DFT results

## CaAu2Al in P63/mmc, on the lattice of CaCu2Al
HLE17 results
density of states within about 0.2 eV of the Fermi level: 0.466 states/eV per atom

## C14H24Pb2 in C2/m
HISS results
calculated band gap: 5.9 eV

## BaScCuSe3 in Cmcm, -3% uniaxial strain along [100]
PBEsol results
calculated band gap: 0.3 eV

## Tl2CrFCl3 in Immm
r2SCAN+rVV10 results
net moment: 0.6 μB per atom

## CoPdAu$_2$In in P3m1, ε_[0001] = +2%, uniaxial
PET-OMat-S (machine-learned potential) results
energy relative to the unstrained cell: 2.822 meV/atom
uniaxial stress, positive in tension: 2.272 GPa

## Ca$_2$NiN$_2$ in C2/m, ε_[010] = +1%, uniaxial
HISS results
volume: 15 Å³ per atom
observed: unstrained Ca2NiN2 (I4/mmm): volume 15.56 Å³/atom (297 K, diffraction)

## LaRhGa$_4$Si$_2$ in P4/mmm
PET-MAD-S 1.6 (machine-learned potential) results
volume: 18 Å³ per atom

## AlBiSe in Cmc2$_1$
rev-vdW-DF2 results
calculated band gap: 0.0 eV